Crystal	Symmetry	Theory	Result	observed
ZnBa₂S₃	Pnma	HISS	calculated band gap 3.30 eV	band gap = 3.18 eV (powder, optical absorption spectrum)
LuYLi₂S₄	I4̄m2	DFT (r2SCAN)	formation energy -2.12 eV/atom	-